Calculated properties

According to a learned potential, at 300 K with vibrations, on a structure that the potential relaxed and DFT didn't, Cu2HgIn3 (space group Pmma) has a volume at 300 K with vibrations by a learned potential of 20.57 Å³ per atom.

According to r2SCAN with spin-orbit coupling, BiMnNa (space group P4/nmm, #129) (spins: c) has an inversion energy by r2SCAN (negative if inverted) of 0.73 eV.

According to r²SCAN, NaLaCd2O4 (space group C2/c) has an energy of formation of -2.0 eV per atom.

At the r²SCAN level, In4PdCa (space group Pmma, #51) shows a net moment of 0.0 μB per atom.

At the r2SCAN+rVV10 level, AuCsTe (space group Pmma, #51) shows a volume of 39 Å³ per atom. As measured, it has a volume of 39.55 Å³/atom (diffraction).

At the r²SCAN level, BeLiN (space group P4/nmm, #129) shows a static permittivity of 21.

According to r²SCAN, Tc2YSi2 (space group I4/mmm, #139) has an energy of formation of -0.7 eV per atom.

According to r²SCAN, B2 TiPt (space group Pm-3m) has a volume of 16 Å³ per atom. Experimentally, it has a volume of 16.26 Å³/atom (diffraction).